{"formula": "cubic H3 La2 O1", "sg": "#224", "case": "(111) surface", "xc": "r2SCAN+rVV10", "workfunction [eV]": 2.37}
{"formula": "ThGeS", "sg": "I4/mmm", "xc": "r2SCAN", "G-modulus [GPa]": 63, "Young's modulus of elasticity [GPa]": 157}
{"formula": "orthorhombic As1 Co1 Li1 O4", "sg": "#62", "xc": "r2SCAN+U", "B_0 [GPa]": 93}
{"formula": "rhombohedral C5 Ti4 W1", "sg": "#166", "xc": "r2SCAN", "intermediate principal plasma energy normalized to the largest": 1, "fraction of incident solar radiation absorbed by a flat surface [%]": 48, "T_vis (daylight, 200 nm thick film) [%]": 0.00, "−ε′/ε″ (555 nm)": 0.00, "R(555 nm) [%]": 42, "reflectance difference between polarizations at 555 nm [points]": 1}
{"formula": "tetragonal Hg1 Mg1 Te2", "sg": "#122", "case": "temperature: 300, mass of: Hg, mass: 9.0", "xc": "Boltzmann equation in r2SCAN+rVV10, with Hg's mass set to 9", "relative coherence contribution to the lattice thermal conductivity at 300 K (BTE, r2SCAN, one element's mass changed) [%]": 7.85, "r2SCAN BTE 4ph share of heat-carrying phonon scattering at T = 300 K with mass substitution on one element [%]": 31.5, "phonon mean free path at 50% cumulative lattice thermal conductivity at 300 K (BTE, r2SCAN, one element's mass changed) [nm]": 84.0, "lattice thermal conductivity along the a axis at 300 K from the Boltzmann transport equation in r2SCAN with the atomic mass of one element changed [W/m-K]": 2.63, "b-axis lattice thermal conductivity at 300 K (BTE, r2SCAN) with the atomic mass of one element changed [W/m-K]": 2.63, "lattice thermal conductivity along the c axis at 300 K (BTE, r2SCAN, one element's mass modified) [W/m-K]": 2.41}
{"formula": "huntite (CaMg3(CO3)4)", "xc": "r2SCAN", "B_0 [GPa]": 110}
{"formula": "calcite-type InBO3", "sg": "#167", "xc": "r2SCAN's bands fitted to HSE06's (with spin-orbit coupling)", "bandgap of the input band structure (HSE06 with SOC) [eV]": 4.70}
{"formula": "tetragonal Cs1 F2 Na1", "sg": "#129", "xc": "r2SCAN+rVV10", "ΔH_f [eV atom⁻¹]": -2.93}
{"formula": "rock-salt CaS", "sg": "Fm-3m", "xc": "HSE06", "calculated band gap [eV]": 3.41, "observed": "band gap 4.4 eV (indirect)"}
{"formula": "α-Ag3VO4", "xc": "AMSET without the carriers' screening of phonons (r2SCAN's bands fitted to HSE06's, with spin-orbit coupling)", "relative contribution of polar optical phonons to electron scattering in the pure crystal at 900 K [%]": 94, "ratio of the maximum n-type power factor along the best axis to the worst-axis power factor at the same carrier concentration (AMSET, 900 K)": 1.8, "peak n-type thermoelectric power factor S²σ at 900 K along the most favorable axis, from AMSET [μW/(cm K²)]": 7.0, "electron conductivity σ_n at 900 K (10¹⁹ electrons/cm³, AMSET) [S/cm]": 3, "μ_n from AMSET at 900 K and 10¹⁹ electrons/cm³ [cm² V⁻¹ s⁻¹]": 2}
{"formula": "orthorhombic Cd2 S1 Te2 Zn1", "sg": "#36", "case": "(110) surface", "xc": "r2SCAN+rVV10", "γ_surf [J/m^2]": 0.40}
{"formula": "monoclinic S1 Se1 Si1", "sg": "#14", "case": "temperature: 300", "xc": "Boltzmann equation in the hybrid HSE06+D3", "direction-averaged lattice thermal conductivity κ_lat at 300 K from the HSE06 phonon BTE [W/m-K]": 4.37, "smallest eigenvalue of κ_lat (HSE06, phonon BTE, T = 300 K) [W/m-K]": 1.68, "max/min LTC anisotropy at 300 K (DFT-HSE06 + BTE)": 4.43, "average phonon broadening relative to mode frequency at 300 K from the BTE with the HSE06 hybrid functional [%]": 0.78, "relative coherence contribution to the lattice thermal conductivity at 300 K (BTE, HSE06) [%]": 1.91}
{"formula": "Zn4TeSe3", "sg": "R3m", "xc": "r2SCAN", "highest principal lattice thermal conductivity (LTC) at 300 K from an r2SCAN phonon BTE calculation [W/m-K]": 12.35}
{"formula": "hexagonal Ca1 Ni6 Si4", "sg": "#187", "case": "element: Ni", "xc": "r2SCAN, harmonic", "square root of the one-axis MSD of nickel atoms at 298 K calculated with the r²SCAN functional [Å]": 0.07}
{"formula": "tetragonal Ba8 Br1 P5", "sg": "#82", "case": "temperature: 600", "xc": "r2SCAN+rVV10", "highest principal lattice thermal conductivity (LTC) at 600 K from an r2SCAN phonon BTE calculation [W/m-K]": 0.71, "direction-averaged phonon thermal conductivity of the isotopically pure crystal at 600 K from the Boltzmann transport equation with r2SCAN [W/m-K]": 0.69, "relative weight of four-phonon processes in the scattering of heat-conducting phonons at 600 K (r2SCAN Boltzmann transport) [%]": 14.6, "Λ at κ_cum/κ_L = 0.5 (r2SCAN phonon BTE, 600 K) [nm]": 11.9, "κ_lat along the a axis at 600 K from the phonon Boltzmann equation in r2SCAN [W/m-K]": 0.69, "lattice contribution to the thermal conductivity along b at 600 K (Boltzmann transport, r2SCAN meta-GGA) [W/m-K]": 0.69}
{"formula": "rhombohedral Ge1 Ru2 V2", "sg": "#166", "xc": "a learned potential, at 300 K with vibrations, on a structure that the potential relaxed and DFT didn't", "MLIP atomic volume at 300 K with phonon contributions [Å³/atom]": 13.36}
{"formula": "Ca2Ti3O8", "sg": "C2/m", "case": "(22-1) surface", "xc": "r2SCAN+U", "γ_surf [J/m^2]": 1.04}
{"formula": "orthorhombic Mn2 O4 Ti1", "sg": "#74", "xc": "r2SCAN+U", "calculated min. direct gap [eV]": 0.95}
{"formula": "C40 TaSi2", "sg": "P6422", "case": "(11-21) surface", "xc": "r2SCAN+rVV10", "workfunction [eV]": 4.46, "observed": "TaSi2 (P6222): work function 4.71 eV (298 K)"}
{"formula": "rhombohedral Ga4 Hg1 Sb4 Te1", "sg": "#160", "case": "(11-20) surface", "xc": "r2SCAN+rVV10", "γ_surf [J/m^2]": 0.57}
{"formula": "MgPdF6", "sg": "R-3", "xc": "r2SCAN", "volume per atom [Å³/atom]": 12.0, "observed": "volume 12.06 Å³/atom (diffraction)"}
{"formula": "hexagonal Cu1 Ga1 Mn1", "sg": "#194", "xc": "Meep, on r2SCAN+rVV10", "wire-grid polarizer extinction ratio at 365 nm [dB]": 32.0, "transmittance of the wire-grid polariser at a wavelength of 365 nm [%]": 67}
{"formula": "monoclinic Cd2 S3 Te1 Zn2", "sg": "#5", "case": "(101) surface", "xc": "r2SCAN+rVV10", "γ_surf [J/m^2]": 0.52}
{"formula": "tetragonal Be1 Fe2", "sg": "#140", "xc": "r2SCAN", "largest atom-resolved magnetic moment [μ_B]": 2.67, "J_s [T]": 1.87, "magnitude of the spin polarisation P at the Fermi energy [%]": 34, "energy by which FM order is favored over the best competing order [meV per magnetic atom]": 178}
{"formula": "rock-salt GaN", "sg": "Fm-3m", "xc": "r2SCAN", "G-modulus [GPa]": 163, "Young's modulus of elasticity [GPa]": 400, "observed": "GaN (P63mc): shear modulus 120 GPa (isotropic average), Young's modulus 295 GPa (nanoindentation)"}
{"formula": "rhombohedral Lu6MoO12", "sg": "R-3", "case": "temperature: 300", "xc": "r2SCAN", "highest principal lattice thermal conductivity (LTC) at 300 K from an r2SCAN phonon BTE calculation [W/m-K]": 3.52, "direction-averaged phonon thermal conductivity of the isotopically pure crystal at 300 K from the Boltzmann transport equation with r2SCAN [W/m-K]": 3.11, "relative weight of four-phonon processes in the scattering of heat-conducting phonons at 300 K (r2SCAN Boltzmann transport) [%]": 15.0, "Λ at κ_cum/κ_L = 0.5 (r2SCAN phonon BTE, 300 K) [nm]": 36.0, "κ_lat along the a axis at 300 K from the phonon Boltzmann equation in r2SCAN [W/m-K]": 2.90, "lattice contribution to the thermal conductivity along b at 300 K (Boltzmann transport, r2SCAN meta-GGA) [W/m-K]": 2.90}
{"formula": "hexagonal Bi2 Cu1 Zr6", "sg": "#189", "xc": "r2SCAN", "B_0 [GPa]": 110}
{"formula": "orthorhombic Cs2 Te1", "sg": "#62", "case": "(110) surface", "xc": "r2SCAN", "remark": "perhaps lowered by a distortion", "γ_surf [J/m^2]": 0.19}
{"formula": "Cu2MnAl Heusler alloy", "sg": "Fm-3m", "xc": "r2SCAN", "G-modulus [GPa]": 54, "Young's modulus of elasticity [GPa]": 143, "observed": "shear modulus 50.9 GPa (300 K, Hill average of the elastic constants measured by Michelutti et al.), Young's modulus 132.2 GPa (300 K, Hill average of the elastic constants measured by Michelutti et al.)"}
{"formula": "orthorhombic Cl3 Li1 Pb1", "sg": "#36", "xc": "HSE06+D3", "calculated min. direct gap [eV]": 4.70, "crystal density [g/cc]": 4.07, "decomposition energy (negative if stable) [meV atom⁻¹]": 82}
{"formula": "Ca3ZnO", "sg": "I4/mcm", "case": "(001) surface", "xc": "r2SCAN", "γ_surf [J/m^2]": 0.63}
{"formula": "La4Al3O10", "sg": "I4/mmm", "xc": "r2SCAN+rVV10", "net spin moment [μB/atom]": 0.00}